First-principles data

[r²SCAN+rVV10] CeTeBr in Pnma: volume = 34.9 Å³ per atom
[r²SCAN+rVV10] Rb2CO3 in P21/c: volume = 17.2 Å³ per atom [expt.: volume 17.97 Å³/atom (diffraction)]
[r²SCAN] monoclinic Ca6F16GdNa in Cm: volume = 12.5 Å³ per atom
[r²SCAN] orthorhombic B5SbSc3 in Cmcm: volume = 12.7 Å³ per atom
[GGA-PBEsol] cubic Na2O12S3Sn2 in I2_13: volume = 14.2 Å³ per atom
[r²SCAN] monoclinic Be4H3Zr2 in Pm: volume = 9.2 Å³ per atom
[r²SCAN+rVV10] FeSb8(BF4)7F36 in Cm: volume = 12.8 Å³ per atom
[r²SCAN] monoclinic AlBCaO4 in P2_1: volume = 11.4 Å³ per atom [expt.: AlBCaO4 (Ccc2): volume 12.89 Å³/atom (diffraction)]
[r²SCAN+rVV10] trigonal vanadium ditelluride in P-3m1: volume = 25.8 Å³ per atom [expt.: VTe2 (C2/m): volume 24.47 Å³/atom (diffraction)]
[r²SCAN] ZnTiSiO5 in Cc: volume = 9.4 Å³ per atom
[r²SCAN] tetragonal Ba5F2Hf2In2O11 in I4/mmm: volume = 15.7 Å³ per atom
[HSE] orthorhombic aluminum molybdate in Pbcn: volume = 15.4 Å³ per atom
[r²SCAN+rVV10] tetragonal ordered Sn0.1Ge0.9 in I-4: volume = 23.7 Å³ per atom
[GGA-PBEsol] monoclinic AsAuC2Ta3 in P2_1/m: volume = 14.1 Å³ per atom
[r²SCAN] Ba2Ge5Si3O18 in P-6: volume = 13.6 Å³ per atom
[HSE] monoclinic Cu9KMgMnS13Sb4 in C2: volume = 21.0 Å³ per atom
[r²SCAN] orthorhombic GeHfMn in Pnma: volume = 16.5 Å³ per atom
[r²SCAN] tetragonal NaS4SiSr4 in P-42m: volume = 27.1 Å³ per atom
[r²SCAN] KSc4As2Te3 in P63/mmc: volume = 25.8 Å³ per atom
[r²SCAN] orthorhombic zirconium disilicide in Cmcm: volume = 16.7 Å³ per atom [expt.: volume 16.71 Å³/atom (diffraction)]
[r²SCAN] monoclinic GaMo6N2Ni3 in C2: volume = 12.3 Å³ per atom
[r²SCAN+rVV10] tetragonal GeO4Pb in I4_1/a: volume = 11.2 Å³ per atom
[r²SCAN] tetragonal As4CsLa2Ni4O2 in I4/mmm: volume = 19.6 Å³ per atom
[HSE06+D3] monoclinic silicon diselenide in P2_1/c: volume = 25.0 Å³ per atom [expt.: SiSe2 (Ibam): volume 28.28 Å³/atom (diffraction)]